First-principles data

According to DFT-PBEsol, WReO6 in Pmma (+1% uniaxial strain along [100]) has a mean atomic volume of 13.5 A^3/atom. According to SevenNet-l3i5 (machine-learned potential), SnHfO2Se2 in Cmmm (external pressure of 16 GPa) has a mean atomic volume of 16.4 A^3/atom. At the PET-OMAD-S (machine-learned potential) level, AgCu2Sn in P-6m2 (+0.8% biaxial strain in the (0001) plane) shows a mean atomic volume of 17.4 A^3/atom. At the DFT-PBEsol level, FeSb in P63/mmc (AFM, alternating (0001) planes) shows a mean atomic volume of 16.5 A^3/atom. According to r2SCAN+D3(BJ), Hf2SSe2Te in P3m1 has a mean atomic volume of 25.8 A^3/atom. At the DFT-r2SCAN level, TiGe in P63/mmc shows a mean atomic volume of 21.4 A^3/atom. According to GFN1-xTB (tight binding), rutile TiO2 (uniaxial strain ∥ [001]: -1%) has a mean atomic volume of 9.2 A^3/atom. As measured, unstrained TiO2 (P42/mnm) has a volume of 10.41 Å³/atom (diffraction). At the PBE+U level, TlCoW2O8 in P1 shows a mean atomic volume of 18.3 A^3/atom.